DFT-PBE run on tetragonal Ni₆CoMn (P4/mmm, tetragonal), +2% strain applied along the [001] axis finished: magnetic moment = 1.1 μB per atom
HSE06@PBE run on orthorhombic Sn₂PbBaO₆ (Amm2, orthorhombic) finished: calculated smallest direct gap = 3.414 eV
rigid-ion Morse (force field) run on BaSr2Ti3O9 (P-3m1), +0.5% biaxial strain in the (0001) plane finished: volume = 12 Å³ per atom
DFT-PBE run on trigonal ordered AlIn₀.₅Ga₀.₅Se₃ (P3̄m1, trigonal) finished: density of states within about 0.2 eV of the Fermi level = 0.420 states/eV per atom
DFT-PBE run on face-centered cubic Pt finished: density of states within about 0.2 eV of the Fermi level = 1.887 states/eV per atom, mean Fermi velocity = 4.082 10⁵ m/s, shear modulus (Hill average) = 60.37 GPa, Young's modulus (Hill average) = 167.7 GPa, elastic constant C11 = 313.0 GPa, elastic constant C12 = 220.0 GPa; vs measured: shear modulus 61 GPa (fcc), Young's modulus 170 GPa (polycrystal, wire), C11 347 GPa (cubic, single crystal, 298 K), C12 250.7 GPa (single crystal, 300 K)
DFT-r2SCAN run on trigonal ordered Mg₂Sn₀.₅Si₀.₅O₄ (P3m1, trigonal), fixed Mg₄GeSiO₈ cell finished: electron effective mass = 0.47 electron masses
EAM (force field) run on TiNi2Au (Fm-3m) finished: lowest optical phonon at the zone centre (negative if imaginary) = 148.0 cm⁻¹
PBE+D3(BJ) run on orthorhombic Bi₂O₃ (Fdd2, orthorhombic) finished: volume = 16 Å³ per atom; vs measured: Bi2O3 (P-421c): volume 16.88 Å³/atom (diffraction)
PBE+D3(BJ) run on trigonal Pb₃Ge₂Si (P3m1, trigonal), under 1 GPa finished: calculated band gap = 0.0 eV
HSE06@PBE run on orthorhombic MoW₂O₉ (Cmmm, orthorhombic), +1.2% strain applied along the [010] axis finished: calculated band gap = 1.8 eV
DFT-r2SCAN run on monoclinic ordered Hf₀.₅Zr₀.₅O₂ (Pc, monoclinic), under 16 GPa (remark: doubtful) finished: electron effective mass = 0.94 electron masses
DFT-PBEsol run on SnNbO3 (Pm-3m) finished: density of states within about 0.2 eV of the Fermi level = 0.404 states/eV per atom
DFT (LDA) run on Sc3SbSe6, sheet (remark: doubtful) finished: ionization energy = 6.3 eV
DFT (LDA) run on tetragonal SnTiPb₂O₆ (P4/mmm, tetragonal), under 4 GPa finished: calculated band gap = 2.3 eV
DFT-PBEsol run on cubic SnF₂ (Fm3̄m, cubic) finished: energy relative to the P41212 structure = 51.61 meV/atom
DFT-PBEsol run on Sn3As4 (P63/m) finished: formation energy = 0.2 eV per atom
DFT-PBE run on trigonal HfCdCu₂O₄ (P3̄m1, trigonal) finished: magnetic moment = 0.0 μB per atom
r2SCAN+rVV10 run on rhombohedral Al₄IrPt₃ (R3, rhombohedral), +2% strain applied along the [0001] axis finished: density of states within about 0.2 eV of the Fermi level = 0.447 states/eV per atom, energy relative to the unstrained cell = 3.542 meV/atom, uniaxial stress, positive in tension = 3.922 GPa
DFT-PBE run on orthorhombic Ni₃Er₂B₆ (Cmmm, orthorhombic) finished: lattice constant a = 7.674 Å, lattice constant b = 8.613 Å, lattice constant c = 3.451 Å; vs measured: a = 7.701, b = 8.632, c = 3.462 Å (on the paper's own axes)
DFT (LDA) run on orthorhombic NiPdPtFe (Pmmm, orthorhombic), +2% uniaxial deformation along [010], cell otherwise fixed finished: density of states within about 0.2 eV of the Fermi level = 0.932 states/eV per atom, mean Fermi velocity = 2.952 10⁵ m/s, spin polarisation near the Fermi level = -54.99 %, largest spin moment on one atom = 3.152 μB
PW91 run on ordered Sb₂S₁.₅Se₀.₅Te, freestanding sheet, uniaxially strained by +1% along a shortest lattice vector (remark: doubtful) finished: electron affinity = 4.6 eV
MACE-MPA-0 (machine-learned potential) run on rhombohedral MnCdO₂ (R3̄m, rhombohedral) (remark: not the ground state) finished: elastic constant C44 = 42.10 GPa, Poisson's ratio (Hill average) = 0.347, longitudinal speed of sound in a polycrystal = 5.714 km/s, transverse speed of sound in a polycrystal = 2.767 km/s, elastic Debye temperature = 397.5 K
DFT-PBEsol run on half-Heusler TiPtGe (F-43m), +1.6% uniaxial strain along [001] finished: energy relative to the unstrained cell = 1.434 meV/atom, uniaxial stress, positive in tension = 1.806 GPa
DFT-PBE run on trigonal Mn₂CdTe₃ (P3m1, trigonal) finished: lattice constant a = 4.188 Å, lattice constant c = 20.15 Å, density = 6.564 g/cm³, mean distance to the nearest neighbour = 2.924 Å, shortest distance from Cd to its first shell of neighbours = 3.029 Å, longest distance from Cd to its first shell of neighbours = 3.085 Å